When monoclinic NiMnFe₂B₄ [Pm] is calculated with DFT (LDA), the net magnetic moment μ is 0.4 Bohr magnetons per atom.

When tetragonal FeRuV₂ [P4/mmm] (-0.8% biaxial strain in the (100) plane) is calculated with LAK (remark: doubtful), the net magnetic moment μ is 0.2 Bohr magnetons per atom.

We ran hybrid DFT (HSE06) on monoclinic iron(III) tantalate (FeTaO₄) [P2/c] and found that its net magnetic moment μ is 0.8 Bohr magnetons per atom.

When VNbO4 [Cmmm] is calculated with LAK, the net magnetic moment μ is 0.3 Bohr magnetons per atom.

When orthorhombic WVSe₅ [Pmn2₁] (at 2.5 GPa) is calculated with RPBE, the net magnetic moment μ is 0.1 Bohr magnetons per atom.

We ran DFT (LDA) on monoclinic VInTe₄ [P2/m] (+1.5% biaxial strain in the (001) plane) and found that its net magnetic moment μ is 0.0 Bohr magnetons per atom.

When trigonal VHf₃S₈ [P3̄m1] (+2% biaxial strain in the (0001) plane) is calculated with rVV10, the net magnetic moment μ is 0.1 Bohr magnetons per atom.

When orthorhombic NiCoGeSi [Pmm2] (-2.25% uniaxial strain along [100]) is calculated with DFT (PBE), the net magnetic moment μ is 0.1 Bohr magnetons per atom.

We ran DFT (r2SCAN) on tetragonal NbMnLiO₄ [P4₃22] (remark: not the ground state) and found that its net magnetic moment μ is 0.7 Bohr magnetons per atom.

We ran DFT (PBE) on L10 PdMn (+5.4% shear strain between [100] and [001]) and found that its net magnetic moment μ is 0.0 Bohr magnetons per atom.

When Ti4Cr2CN [P-3m1] is calculated with PW91, the net magnetic moment μ is 0.5 Bohr magnetons per atom.

When orthorhombic Fe₃Cr₃Ge₂ [Amm2] (+1.5% shear strain between [100] and [010]) is calculated with DFT (PBEsol), the net magnetic moment μ is 0.8 Bohr magnetons per atom.

We ran DFT (r2SCAN) on hexagonal CoWGe [P6̄2m] (spins alternating (0001) planes) and found that its net magnetic moment μ is 0.0 Bohr magnetons per atom.

When hexagonal MnCr₂Sr₃O₉ [P6₃/mmc] is calculated with DFT (r2SCAN), the net magnetic moment μ is 0.0 Bohr magnetons per atom.

We ran DFT (PBE) on rhombohedral CoMn₃Y [R3̄m] and found that its net magnetic moment μ is 0.7 Bohr magnetons per atom.

When tetragonal Bi₂PrO₄Br [P4/mmm] is calculated with PBE+U, the net magnetic moment μ is 0.2 Bohr magnetons per atom.

We ran DFT (LDA) on rhombohedral NiPd [R3̄m] (-2% biaxial strain in the (0001) plane) and found that its net magnetic moment μ is 0.5 Bohr magnetons per atom.

We ran PBE+U on Ca3FeCoO6 [R-3c] and found that its net magnetic moment μ is 0.8 Bohr magnetons per atom.

When fct iron platinum is calculated with DFT (r2SCAN), the net magnetic moment μ is 1.8 Bohr magnetons per atom. Experimentally, it has a net moment of 1.7 μB/atom.

We ran DFT (r2SCAN) on tetragonal AlRuLa₂O₆ [P4/mmm] (at 4 GPa) (remark: doubtful) and found that its net magnetic moment μ is 0.1 Bohr magnetons per atom.

When tetragonal NbRuSr₂O₆ [P4/mmm] (+1.6% biaxial strain in the (110) plane, other dimensions held) is calculated with DFT (PBE), the net magnetic moment μ is 0.1 Bohr magnetons per atom.

We ran DFT (LDA) on orthorhombic CoCrBr₄ [Cmmm] (at 2 GPa) and found that its net magnetic moment μ is 0.2 Bohr magnetons per atom.

When tetragonal PdFe₂Ru [P4/mmm] (at 4 GPa) is calculated with DFT (r2SCAN) (remark: doubtful), the net magnetic moment μ is 0.0 Bohr magnetons per atom.

We ran revPBE on orthorhombic NiPdCoRu [Pmmm] (+3% biaxial strain in the (001) plane) and found that its net magnetic moment μ is 1.1 Bohr magnetons per atom.